[r2SCAN] FePd5Cu4 (P4/mmm): compression modulus = 175 GPa
[r²SCAN+U] MnV3Sb2(PO4)6 (P1): energy separation between the spin-up and spin-down valence band maxima = 1.62 eV, spin splitting between the conduction band edges = 0.98 eV
[r2SCAN] Nb7B6C3 (Cmmm): Im ε_inter at ħω = 0.5 eV = 55, Im ε_inter at ħω = 0.75 eV = 45, Im ε_inter at ħω = 1 eV = 35, Im ε_inter at ħω = 1.25 eV = 28, Im ε_inter at ħω = 1.5 eV = 28, Im ε_inter at ħω = 2 eV = 35
[r²SCAN+U] monoclinic Li2V2(PO4)3: convex hull distance ΔE_hull = 13 meV/atom, D_calc = 3.03 g/cm³
[r2SCAN] La2RhPt3P4 (P-4m2): lanthanum 5d density of states at the Fermi energy per eV per lanthanum atom = 0.24, lanthanum 4f density of states at the Fermi energy per eV per lanthanum atom = 0.054, rhodium 4d density of states at the Fermi energy per eV per rhodium atom = 0.88, platinum 5d density of states at the Fermi energy per eV per platinum atom = 0.24, phosphorus 3p density of states at the Fermi energy per eV per phosphorus atom = 0.22
[HSE06] CaPr2B10O19 (C2) (remark: 4f levels left out): calculated smallest direct band-gap energy E_g,dir = 7.53 eV
[r2SCAN] TiNi2Pd (P4/mmm): reflectivity (450 nm) = 67 %, reflectivity (550 nm) = 66 %, reflectivity (633 nm) = 66 %, reflectivity (650 nm) = 68 %
[r2SCAN] CaLa3Co8P8 (P4/mmm): P 3p-band center vs. E_F (occupied states) = -4.54 eV
[HSE06] MnTiO3 (R3c): maximum absolute local magnetic moment on Mn (atomic-sphere integration) = 4.18 μB [experimental value: ordered moment 3.9 μB (for Mn, 2 K, neutron diffraction)]
[r2SCAN] Ca2AgIrO6 (P1): abs(m_spin) on Ag (SOC) = 0.25 μB, abs(m_spin) on Ir (SOC) = 0.86 μB
[r2SCAN] inverse Heusler Fe2CuAl: Im ε_inter at ħω = 3 eV = 11, Im ε_inter at ħω = 5 eV = 6.6
[r2SCAN] Ca3Mg7Sn4 (C2/m): Im ε_inter at ħω = 3 eV = 17, Im ε_inter at ħω = 5 eV = 4.3